{"formula": "YMn2Sb2", "sg": "P-3m1, trigonal", "case": "at 6 GPa", "xc": "DFT-PBE", "mean atomic volume [A^3/atom]": 22.1}
{"formula": "Hf5NbC6", "sg": "C2/m", "xc": "MACE-MPA-0 (machine-learned potential)", "mean atomic volume [A^3/atom]": 12.4}
{"formula": "Bi5SbSe2Te7", "sg": "P3m1", "xc": "PET-OMat-S+D3(BJ) (machine-learned potential)", "mean atomic volume [A^3/atom]": 32.2}
{"formula": "cristobalite-type boron arsenate", "sg": "I-4, tetragonal", "case": "-3% biaxial strain in the (001) plane", "xc": "DFT-PBEsol", "mean atomic volume [A^3/atom]": 11.2, "experiment": "unstrained BAsO4 (I-4): volume = 11.26 Å³/atom (diffraction)"}
{"formula": "ZrMoN2", "sg": "P-6m2, hexagonal", "case": "+2% biaxial strain in the (0001) plane", "xc": "DFT (LDA)", "mean atomic volume [A^3/atom]": 11.1}
{"formula": "BiCoS3", "sg": "P4mm, tetragonal", "xc": "DFT (LDA)", "mean atomic volume [A^3/atom]": 18.9}
{"formula": "RbCd4As3", "sg": "R-3m, rhombohedral", "case": "+1% biaxial strain in the (0001) plane", "xc": "DFT-PBE", "mean atomic volume [A^3/atom]": 28.6, "experiment": "unstrained RbCd4As3 (R-3m): volume = 26.70 Å³/atom (200 K, diffraction)"}
{"formula": "DyNiAs2", "sg": "P4/nmm, tetragonal", "xc": "DFT-PBE", "mean atomic volume [A^3/atom]": 18.4}
{"formula": "wurtzite InAs", "sg": "P63mc", "case": "at 1 GPa", "xc": "GFN1-xTB (tight binding)", "mean atomic volume [A^3/atom]": 27.6, "experiment": "InAs (F-43m) at ambient pressure: volume = 27.79 Å³/atom (diffraction)"}
{"formula": "SiGe", "sg": "P3m1", "case": "+1.6% biaxial strain in the (0001) plane", "xc": "optB88-vdW", "mean atomic volume [A^3/atom]": 22.7}
{"formula": "Hf2ZrTiO8", "sg": "P-42m, tetragonal", "case": "-1.6% uniaxial strain along [100]", "xc": "DFT-PBE", "mean atomic volume [A^3/atom]": 10.9}
{"formula": "YVCoAg", "sg": "Amm2, orthorhombic", "xc": "SevenNet-0 (machine-learned potential)", "mean atomic volume [A^3/atom]": 18.9}
{"formula": "L12 ScGa3", "xc": "DFT-PBEsol", "mean atomic volume [A^3/atom]": 16.6, "experiment": "volume = 17.17 Å³/atom (diffraction)"}
{"formula": "Sr2HfTiO6", "sg": "P4/mmm, tetragonal", "case": "at 12 GPa", "xc": "DFT-PBEsol", "mean atomic volume [A^3/atom]": 12.1}
{"formula": "Pt3PdSi4", "sg": "Pm", "case": "+1.2% biaxial strain in the (100) plane", "xc": "SevenNet-0 (machine-learned potential)", "mean atomic volume [A^3/atom]": 15.5}
{"formula": "Co4SiGe3", "sg": "R3, rhombohedral", "case": "-1% biaxial strain in the (0001) plane", "xc": "DFT-PBEsol", "mean atomic volume [A^3/atom]": 11.4}